First-principles data

* La4FeZnO8 (space group P1): PBE+U unit-cell parameter a 5.574 angstrom, b lattice parameter 5.842 angstrom, c lattice constant 6.852 angstrom
* FeCo2Pd (space group P4/mmm): DFT-PBEsol bare c-axis plasma frequency ω_p,c 6.329 eV, ⟨ρλ⟩ (orientational average) 7.040 10⁻¹⁶ Ω m², ρ_0λ within the basal plane 7.234 10⁻¹⁶ Ω m², ρλ figure of merit for c-axis transport 6.683 10⁻¹⁶ Ω m²
* NaMn2SnF9 (space group C2/c): PBE+U largest on-site spin moment 3.880 Bohr magnetons
* NiAs-type NiS: DFT-PBEsol unit-cell parameter a 3.406 angstrom, c lattice constant 5.075 angstrom, ρ 5.912 g/cm³, mean nearest-neighbour distance 2.340 angstrom, minimum distance from S to its nearest neighbors 2.340 angstrom, distance from sulfur to the furthest atom in its first coordination sphere 2.340 angstrom [experiment: a = 9.62 Å (β, hexagonal), density = 5.5 g/cm³ (NiAs type)]
* EuGe2-type CaSi2 (space group P-3m1), -1.5% biaxial strain in the (11-20) plane: DFT (LDA) DOS near E_F (about ±0.2 eV) 0.193 states/eV per atom, Fermi velocity averaged over the Fermi surface 6.607 10⁵ m/s, average in-plane stress (σ_xx + σ_yy)/2 (tensile > 0) -1.955 GPa
* CdSnO3 (space group C2/m), -1.2% uniaxial strain along [010]: DFT-r2SCAN calculated minimum direct band gap 1.261 eV [experiment: unstrained CdSnO3 (Pnma): optical gap = 3.0 eV (at an unstated temperature)]
* Sb2RuAlO6 (space group C2/m), P = 12 GPa: DFT-PBEsol (remark: doubtful) largest on-site spin moment 0.381 Bohr magnetons
* Zr2Ti2CrN5 (space group Immm), +1.5% uniaxial deformation along [100]: DFT-PBEsol distance from chromium to the furthest atom in its first coordination sphere 2.178 angstrom, mean lateral strain ε_lat -0.368 %
* Ag2TaNbO6 (space group R-3): DFT-PBEsol V/N 11.9 Å³/atom
* Al4As3Sb (space group Cm): SevenNet-l3i5+D3(BJ) (machine-learned potential) V/N 24.5 Å³/atom
* In2ScAlO6 (space group P4/mmm), at the lattice parameters of La2ScAlO6: DFT-PBEsol mean nearest-neighbour distance 2.050 angstrom, average of the 12 shortest interatomic distances from the In site 2.759 angstrom
* Mg2GeO2S2 (space group Cm): DFT (LDA) calculated minimum direct band gap 0.855 eV